DFT results

ordered InSbSe$_{0.5}$S$_{0.5}$Te$_2$ [Cm, monoclinic] by r2SCAN+D3(BJ) → V/N 30.0 A^3/atom
α-SnSe [Pnma], +1.6% uniaxial strain along [100] by r2SCAN+rVV10 → V/N 27.5 A^3/atom; vs experiment: unstrained SnSe (Fm-3m): volume 27.27 Å³/atom (diffraction)
SrSiAs$_2$ [I$\bar{4}$2d, tetragonal] by AFQMC → cohesive energy 3.776 eV/atom
MnZnSn$_2$O$_6$ [R3, rhombohedral] by HISS → largest single-site spin moment (m$_{max}$) 4.421 Bohr magnetons
Zr$_2$MoAu [Fm$\bar{3}$m, cubic], +3% biaxial strain parallel to (001), zero out-of-plane strain by r2SCAN → DOS near E$_F$ (about ±0.2 eV) 0.809 states/eV per atom, average Fermi velocity 3.973 10⁵ m/s, E(ε) − E(0) 33.72 meV atom⁻¹, avg. in-plane stress (+ = tension) 8.896 GPa
Nb3Ru4Al [I4/mmm] by optB88-vdW → V/N 15.4 A^3/atom
Li$_5$AuCu$_4$ [Cmmm, orthorhombic] by r2SCAN → DOS near E$_F$ (about ±0.2 eV) 0.286 states/eV per atom
Li2Zn3Al [R-3m] by PET-MAD-S 1.6 (machine-learned potential) → V/N 15.8 A^3/atom
YIr [P6$_3$/mmc, hexagonal] by LDA → V/N 21.4 A^3/atom; vs experiment: YIr (Pm-3m): volume 19.65 Å³/atom (diffraction)
TiNbCoSi$_2$ [I$\bar{4}$m2, tetragonal] by SevenNet-0 (machine-learned potential) → V/N 15.1 A^3/atom
ordered Ge$_{0.5}$Si$_{0.5}$TiSb [P$\bar{4}$m2, tetragonal] by PBEsol → heat of formation -0.54 eV/atom
YCuBC [P4/nmm] by PET-OMat-S (machine-learned potential) → frequency of the lowest Γ-point optical mode (negative values denote imaginary frequencies) 124.9 1/cm